Simulation summary

Q: What does r²SCAN give for scheelite-type strontium molybdate?
A: The largest principal value of the r2SCAN BTE lattice thermal conductivity tensor at 300 K is 3.88 W m⁻¹ K⁻¹ and the proportion of κ_lat remaining with grain-boundary scattering in 50 nm grains at 300 K (r²SCAN meta-GGA) is 70.5 %.

Task: estimate the r2SCAN+rVV10 result for orthorhombic perovskite scandium aluminate.
Answer: maximum M2 (longitudinal acoustic mode) 0.16 10⁻¹⁵ s³/kg, max. Brillouin FOM (n⁷p²/ρv) 5.9 10⁻⁹ m² s/kg, pressure derivative of the average refractive index (dn/dP) -0.33 10⁻³ per GPa and max. stress optical coefficient (SOC) 1.37 per TPa

Q: What does derived from HSE06, and from the Bethe-Salpeter equation (on r2SCAN's bands, from G0W0's gap), with any spin-orbit correction give for lambda-neodymium orthoborate?
A: The optical gap (first bright exciton, SOC-corrected) is 6.84 eV.

Q: What does r2SCAN+rVV10 give for Ca3AsP2 (P-62m)?
A: The bulk modulus B0 is 56 GPa.

Q: What does phonons at Γ and the response to a field (r2SCAN+rVV10) give for NaTl3Te2 (C2/m)?
A: The DC dielectric constant specified in the AMSET settings is 18.1 and the ħω_po is 12 meV.

Task: estimate the r²SCAN result for PdIr2F9 (P321).
Answer: E_form -1.52 eV per atom

Task: estimate the r²SCAN result for Mg3MoO6 (R3).
Answer: electron band mass 2.94 m₀

Task: estimate the r2SCAN+DMFT at 600 K with J = 1 eV and a fixed double counting, paramagnetic, with an assumed rate for phonons result for Fe8Ga (I4/mmm) (j: 1.0, double counting: fixed, bands: r2scan, kelvin: 600).
Answer: DMFT-calculated dc resistivity in the PM phase at 600 K 120 μΩ·cm and Seebeck coefficient S of the paramagnetic phase at T = 600 K from DMFT -3 μV K⁻¹

Q: What does r²SCAN give for LiY2Ti2O5S2 (Immm)?
A: The theoretical density is 4.21 g/cm³, the E_hull (compound itself excluded from the hull) is 46 meV atom⁻¹, the cohesive energy per atom is 6.29 eV per atom and the electronic DOS g(EF) is 0.15 per eV per atom.

Task: estimate the r2SCANh result for RbAuS3 (C2/c).
Answer: theoretical Eg (direct) 2.95 eV, theoretical density 4.40 g/cm³ and E_hull (compound itself excluded from the hull) 18 meV atom⁻¹

Q: What does r2SCAN+rVV10 give for FeSbSe (P21/c)?
A: The bulk modulus B0 is 123 GPa.

Q: What does linear response in r2SCAN give for HfZr7 (Immm)?
A: The λ is 1.01.

Task: estimate the r²SCAN result for Cu3SbSe4 (I-42m).
Answer: average volume per atom 22.6 Å3/atom
When it is measured, the volume is 22.59 Å³/atom (diffraction).

Q: What does strained cells' stresses (r2SCAN) give for BaLaCuTe3 (Pnma)?
A: The longitudinal modulus used as AMSET input is 59 GPa.

Q: What does r²SCAN give for the Ba3In2O6 (101) surface (I4/mmm)?
A: The specific surface energy is 0.77 J/m².

Task: estimate the Meep, on r2SCAN+rVV10 result for NdGaSb2 (I-42d).
Answer: polarization contrast ratio of the wire grid at a wavelength of 193 nm 12.6 dB and wire-grid pass-axis transmission (193 nm) 30 %

Task: estimate the Meep, on r2SCAN result for Sc4CoRu (I422).
Answer: ER of the wire-grid polarizer (WGP) at 193 nm 10.6 dB and wire-grid polarizer transmittance at 193 nm 27 %

Q: What does PBEsol, with HSE06's band energies give for AlSe (P63/mmc)?
A: The hole mobility weighted by the density-of-states effective mass to the power 3/2 is 90 cm² V⁻¹ s⁻¹ and the in-plane hole mobility (ab plane of a tetragonal, trigonal or hexagonal crystal) is 14 cm² V⁻¹ s⁻¹.

Q: What does r²SCAN give for the (01-18) surface of Y3Rh4Hg (R-3m)?
A: The specific surface energy is 1.40 J/m².

Q: What does HSE06 give for Bi2(SO4)3 (C2/c)?
A: The theoretical band gap Eg is 6.02 eV.

Task: estimate the r²SCAN result for Rb2CeO3 (C2/m).
Answer: magnetic moment per atom 0.00 μB/atom

Task: estimate the r²SCAN result for NaBa4Cd3 (P4/mmm).
Answer: lowest principal value of ρe-ph at 300 K from the r2SCAN functional 53.29 μΩ·cm, resistivity anisotropy ρ_max/ρ_min (r2SCAN) 2.84, phonon contribution to the resistivity at 77 K (Ziman formula, r2SCAN meta-GGA) 15.86 μΩ·cm, temperature coefficient of the phonon-limited resistivity at 300 K in r2SCAN 0.338 % per K, τ_Drude(300 K) 8.6 fs and plasma energy ħω_p (r2SCAN) 2.89 eV

Q: What does r²SCAN give for the YCu2Sn2 (103) surface (P4/nmm)?
A: The vacuum work function is 4.28 eV.

Q: What does r2SCAN+rVV10 give for Sc5GeTe5 (C2/m)?
A: The bulk modulus B0 is 60 GPa.

Q: What does r²SCAN give for La3Ge2Cl (C2/m)?
A: The magnetic moment per atom is 0.00 μB/atom.

Q: What does r2SCANh give for monoclinic bismuth titanate?
A: The ε_inf is 5.86, the wavenumber of the lowest optical phonon at the Γ point is 33 cm-1 and the top of the phonon spectrum at Γ with the LO–TO correction applied is 879 cm-1.

Q: What does r²SCAN give for Mg3SiO5 (P63mc)?
A: The bulk modulus B0 is 132 GPa.

Q: What does r²SCAN give for the MgCoZn (010) surface (Imma)?
A: The vacuum work function is 4.26 eV.

Task: estimate the HSE06 result for Sr2CaMoO6 (P21/c).
Answer: theoretical Eg (direct) 3.83 eV and theoretical band gap with SOC 3.78 eV
Experiment gives it a band gap of 2.7 eV (powder, diffuse reflectance) and an optical gap of 2.7 eV (at room temperature, from the onset of optical absorption).

Task: estimate the r²SCAN result for Sr2ScTaO6 (P21/c).
Answer: theoretical density 6.30 g/cm³, E_hull (compound itself excluded from the hull) -76 meV atom⁻¹ and cohesive energy per atom 6.76 eV per atom

Task: estimate the r²SCAN result for TcRh (P-6m2).
Answer: ρph(300 K) along the most conductive axis 9.47 μΩ·cm

Task: estimate the r²SCAN result for Rh2Ag (P-3m1).
Answer: bulk modulus B0 196 GPa